Within DFT (r2SCAN), ZrV3B8 [P6/mmm] is found to have an electronic DOS in a window of about ±0.4 eV centered on the Fermi energy of 0.337 states/eV per atom.
baddeleyite-type NbNO [#14] was studied in DFT (PBEsol), where its max. Γ phonon freq. (computed cell) equals 794.0 cm⁻¹.
Within hybrid DFT (HSE06), orthorhombic ordered Cd0.5Zn0.5S0.25Se0.75 [#38] is found to have an average volume per atom of 25.1 Å³ per atom.
Within GFN1-xTB (tight binding), rhombohedral B2 N1 P1 [#160] is found to have a lowest optical phonon frequency at Γ (imaginary shown as negative) of 281.2 cm⁻¹.
trigonal F2 O6 P2 Zr1 [#164] (+2% biaxial strain in the (0001) plane) was studied in rVV10, where its calculated direct band gap equals 3.841 eV.
trigonal Cs1 K1 Na1 Sb1 [#164] (-4.5% uniaxial strain along [11-20]) was studied in DFT (PBEsol), where its average volume per atom equals 39.4 Å³ per atom.
trigonal Al3 As6 Bi1 Ga2 [#156] (on the lattice of InGa2Al3As6) was studied in GFN1-xTB (tight binding), where its lowest optical phonon frequency at Γ (imaginary shown as negative) equals -35.74 cm⁻¹.
As measured, HgTe (zinc blende, F-43m) has a highest zone-centre phonon of 116 cm⁻¹ (film, 1.5 K, resonant Raman scattering). Within DFT (r2SCAN), cubic mercury telluride [#216] (+2% uniaxial strain along [111]) (remark: without LO-TO splitting) is found to have a highest optical phonon frequency at Γ of 99 cm⁻¹.
orthorhombic Ba1 Te4 Tl2 [#66] was studied in r²SCAN-L, where its formation energy per atom equals -0.69 eV/atom.
Within SevenNet-l3i5 (machine-learned potential), trigonal Ge1 O6 S1 Sr1 [#149] (remark: without LO-TO splitting) is found to have a highest optical phonon frequency at Γ of 746 cm⁻¹.
cubic Cu2 La1 Mg1 [#225] (+1.2% biaxial strain in the (111) plane) was studied in HSE12s, where its calculated E_gap equals 0.00 eV.
Within DFT (PBEsol), Au [Im-3m] is found to have an electronic DOS in a window of about ±0.2 eV centered on the Fermi energy of 0.279 states/eV per atom, a mean Fermi velocity ⟨vF⟩ of 14.03 10⁵ m/s and an E − E_fcc of 24.75 meV atom⁻¹.